## Ti3Si (P63/mmc), dilute Ta solute
DFT-r2SCAN results
E_sol(Ta): 0.48 eV
solution energy of Ta at the solubility limit: 0.53 eV
relaxation volume of the Ta solute: 1.7 Å^3

## InNbO4 (P2/c)
DFT-r2SCAN results
volume per atom: 12 Å³/atom
lab value: volume 11.96 Å³/atom (diffraction)

## TbNi4As2 (P42/mnm)
DFT-r2SCAN results
B_0: 161 GPa

## ordered Zr0.5Ti0.5Co2 (F-43m)
DFT-r2SCAN results
volume per atom: 13 Å³/atom

## perovskite DyVO3
r²SCAN+U results
crystal density: 7.77 g/cm3
decomposition energy ΔE_d (compound minus competing phases): -59 meV/atom

## HoPO4 (I41/amd)
DFT-HSE06 results
volume per atom: 12 Å³/atom
lab value: volume 11.86 Å³/atom (diffraction)

## Zr3SnO8 (P-43m)
TASK results
theoretical E_g,dir^TASK − E_g,fund^TASK: 0.05 eV

## chalcopyrite MgSiP2, gap: HSE06, wavelength: 589, thickness: 500
r²SCAN with independent particles and HSE06's gap results
difference in optical absorption threshold between polarizations: 0.30 eV
linear absorption coefficient at a wavelength of 589 nm: 0.00 per μm
theoretical maximum solar cell efficiency for a film 500 nm thick: 4.8 %
high-frequency dielectric constant ε_∞ in the independent-particle approximation: 7.66
lab value: electronic permittivity 7.423 (single crystal, in the basal plane, ellipsometry)

## Mg3Nb2O8 (I41/a)
DFT-HSE06 results
heat of formation: -2.8 eV atom⁻¹

## NaAg3TiSe4 (P-43m)
r²SCAN+rVV10 results
B_0: 35 GPa

## Ir8C (Fm-3m), no spin
DFT-r2SCAN results
volume per atom: 14 Å³/atom

## Sc3Bi2Te (C2/m), (131) surface
r²SCAN+rVV10 results
surface energy per unit area: 0.6 J/m^2

## Li7O2BrCl2 (I4/mmm)
DFT-r2SCAN results
heat of formation: -1.9 eV atom⁻¹

## (10-10) 2H-AuAlO2 surface
r²SCAN+rVV10 results
CBM depth below vacuum (semi-local functional): 4.19 eV
ionisation potential from a semi-local functional: 5.17 eV

## CdZr6N4 (Cmcm)
DFT-PBEsol results
magnetic moment per atom: 0.0 μB/atom

## BaIn (R-3m)
r²SCAN+rVV10 results
magnetic moment per atom: 0.0 μB/atom